As measured, unstrained SrZn2Sb2 (P-3m1) has a = 4.5, c = 7.716 Å (diffraction). Calculations on strontium zinc antimonide (SrZn$_2$Sb$_2$) (#164) ((0001) biaxial strain, ε = +4.5%) with DFT-r2SCAN yield a cell parameter a of 4.710 angstrom, a unit-cell edge length c of 7.494 angstrom, a mass density of 5.327 g/cm³, a mean nearest-neighbour (NN) spacing of 2.885 angstrom, a min. Sr–1NN distance of 3.398 angstrom and a longest center-to-vertex distance in the Sr coordination polyhedron of 3.398 angstrom.

Calculations on 2H-SZn (under biaxial strain of +2.25% in the (0001) plane, other dimensions fixed) with DFT (LDA) yield an E$_{strain}$ of 10.73 meV per atom and a half-trace of the in-plane stress tensor (compression negative) of 4.143 GPa.

Calculations on antifluorite Li$_2$O (at a pressure of 3 GPa) with PBEsol+D3 yield a computed smallest valence-to-conduction band gap at the same k-point of 5.545 eV.

Calculations on tantalum molybdenum nitride (TaMoN) (#156) with PET-OMat-S (machine-learned potential) yield a ΔE$_f$ of -0.49 eV per atom.